## antifluorite Li2S (space group Fm-3m), (110) surface, 10.1 Å film
r2SCAN meta-GGA results
calculated direct band gap: 4.000 eV

## GeSiO₄ (space group P4̄2₁m)
DFT (PBE) results
calculated direct band gap: 2.670 eV

## brookite titanium dioxide, (010) surface, 4.6 Å film
DFT (PBEsol) results
calculated direct band gap: 3.474 eV
measured: bulk TiO2 (brookite, Pbca): band gap 3.2 eV (direct)

## boron nitride (space group P6̄m2), freestanding sheet, 2 layers
HSE03 results
calculated direct band gap: 5.669 eV
measured: BN (hexagonal (layered), P63/mmc): smallest direct gap 6.42 eV (film, 300 K, photocurrent excitation spectroscopy)